Simulation summary

SrMgTi2O6 [Fm-3m]
functional: DFT-PBEsol
remark: doubtful
hole mass (harmonic mean over directions): 1.246 m_e

Al2SeSI2 [P-1]
functional: r2SCAN+D3(BJ)-ATM
remark: doubtful
mean electron mass: 0.51 m_e

dicobalt silicide [Fm-3m], -2% isotropic strain within the (001) plane
functional: DFT-PBEsol
remark: without LO-TO splitting
top optical phonon: 453 cm-1

Co2MnMg [P4/mmm], -1.5% isotropic strain within the (001) plane
functional: r2SCAN+SOC
net moment: 1.01 μB/atom

RuIrSi2 [Pmn21]
functional: mBEEF
remark: doubtful: it includes the strain energy of another functional's geometry
energy of formation: -0.64 eV/atom

TiCdBr6 [R-3]
functional: DFT-PBEsol
remark: without LO-TO splitting
top optical phonon: 227 cm-1

tetradymite (Bi2Te2S), ε_[11-20] = -3%, uniaxial
functional: DFT-HSE06
calculated band gap: 0.82 eV
measured: unstrained Bi2Te2S (R-3m): band gap = 0.22 eV (polycrystal, from the Seebeck coefficient against temperature)

Al2Zn2Gd [I4/mmm]
functional: DFT-r2SCAN
net moment: 1.43 μB/atom

Mg3S2Se [Immm]
functional: DFT-PBEsol
static permittivity: 16.1

Ca2La4Co3Ni [Cm]
functional: DFT-r2SCAN
volume: 26.7 Å³/atom

BaGa3Si [I4mm]
functional: rev-vdW-DF2
density of states within about 0.2 eV of the Fermi level: 0.222 states/eV per atom

HfTi5Mo2Ga4 [C2/m], +2.4% biaxial strain in the (001) plane, other dimensions held
functional: DFT-r2SCAN
lowest optical phonon at the zone centre (negative if imaginary): 81.14 cm⁻¹